First-principles data

Compound, Space group, Theory, Atomic volume [Å^3/atom], observed
cubic cadmium(II) selenide, F-43m, DFT (LDA), 28, CdSe (P63mc): volume 28.05 Å³/atom (diffraction)
quartz-type germanium(IV) oxide, -, PET-OMat-S (machine-learned potential), 14, volume 13.53 Å³/atom (diffraction)
Re2SbS2, P2_1/m, DFT-PBEsol, 18, -
La2YLuO6, P3m1, DFT-PBEsol, 14, -
WTeSe, P6_3mc, DFT (LDA), 22, -
BaSrHf2O6, Cmmm, DFT-PBE, 14, -
PtAu5, C2/m, DFT-PBE, 17, -
Cu2GaAlO4, P-3m1, DFT-PBEsol, 10, -
monoclinic CoGe, C2/m, PET-OMat-S (machine-learned potential), 13, -
Sb2Se2Te, R3m, PET-MAD-S 1.6+D3(BJ) (machine-learned potential), 29, volume 28.79 Å³/atom (diffraction)
Sb4S3Se3, P2_1/m, PBE+D3(BJ), 25, -
Al8C3Si3, Cm, DFT (LDA), 15, -
AlBNSb, R3m, DFT-PBEsol, 14, -
InAlN2, Pmc2_1, CHGNet 0.3.0 (machine-learned potential), 13, -
half-Heusler ZrNiSn, F-43m, DFT-PBEsol, 19, volume 19.04 Å³/atom (diffraction)
zinc-blende aluminum monophosphide, -, PET-MAD-S 1.6 (machine-learned potential), 21, -